First-principles data

- intermetallic LiPrHoAl in F-43m: r2SCAN average volume per atom 25.6 Å³ per atom
- BaAg2P4 (barium silver phosphide) in Fddd: r2SCAN+rVV10 average volume per atom 22.5 Å³ per atom
- MgLaNaTeO6 in R3: r2SCAN average volume per atom 12.0 Å³ per atom
- ReAlSi (rhenium aluminum silicide) in C2/m: r2SCAN average volume per atom 13.4 Å³ per atom
- Ni3Si7 in Im-3m: r2SCAN average volume per atom 13.0 Å³ per atom
- calcium diantimonide in P21/m: r2SCAN+rVV10 average volume per atom 28.5 Å³ per atom
- monoclinic tungsten dioxide: r2SCAN+U average volume per atom 11.4 Å³ per atom; vs experiment: volume = 11.09 Å³/atom (diffraction)
- intermetallic KHg2 in Imma: r2SCAN average volume per atom 31.7 Å³ per atom; vs experiment: volume = 30.55 Å³/atom (diffraction)
- InSb2Se4Br in P3m1: r2SCAN+rVV10 average volume per atom 27.7 Å³ per atom; vs experiment: InSb2Se4Br (C2/m): volume = 27.35 Å³/atom (293 K, diffraction)
- CuSi2P3 in Imm2: r2SCAN+rVV10 average volume per atom 17.7 Å³ per atom
- Bi2HoO4I in P4/mmm: r2SCAN average volume per atom 18.4 Å³ per atom; vs experiment: volume = 18.15 Å³/atom (diffraction)
- perovskite neodymium manganite: r2SCAN average volume per atom 11.8 Å³ per atom; vs experiment: volume = 11.67 Å³/atom (323 K, diffraction)
- ScU2B6C3 in P6/mmm: r2SCAN average volume per atom 10.6 Å³ per atom
- Y2PBr2 in P-3m1: rev-vdW-DF2 average volume per atom 26.7 Å³ per atom
- K3TaO4 (potassium tantalum oxide) in Pmn21: r2SCAN average volume per atom 21.6 Å³ per atom
- Ba2CdTe3 (barium cadmium telluride) in Pnma: r2SCAN+rVV10 average volume per atom 37.4 Å³ per atom; vs experiment: volume = 37.20 Å³/atom (293 K, diffraction)